DFT results

- O6SnSr2Zr (space group I4/m, tetragonal): DFT-r2SCAN total-energy difference E − E_P4/mbm -9.60 meV/atom
- NbP (space group F-43m, cubic): DFT (LDA) (remark: doubtful: it includes the strain energy of another functional's geometry) total-energy difference E − E_I41md 1101 meV/atom
- C3Nb2Si3Sn2 (space group P3m1, trigonal): rev-vdW-DF2 ρ 5.830 g cm⁻³, nearest-neighbor distance averaged over all atoms 2.108 Å, a-axis lattice constant 3.133 Å, cell parameter along the c axis 18.21 Å, mean first-shell distance ⟨R⟩ for the Nb site 2.697 Å
- GePt4Si3 (space group Pm, monoclinic), under biaxial strain of -3.6% in the (100) plane: SevenNet-l3i5 (machine-learned potential) strain energy 16.57 meV/atom, mean biaxial stress (tension positive) -3.921 GPa
- AlBN2 (space group P3m1, trigonal), under biaxial strain of +3% in the (0001) plane: PW91 calculated minimum direct band gap 4.499 eV
- CoFe6Pt (space group P4/mmm, tetragonal), under biaxial strain of +3% in the (001) plane: DFT-PBEsol calculated Eg 0.00 eV
- GaN (space group P-6m2, hexagonal): MACE-MPA-0 (machine-learned potential) E_f 0.28 eV/atom [experimental value: GaN (P63mc): formation enthalpy -100 kJ/mol]
- AlGaIn2O6 (space group R3, rhombohedral): HSE06@PBE calculated Eg 3.76 eV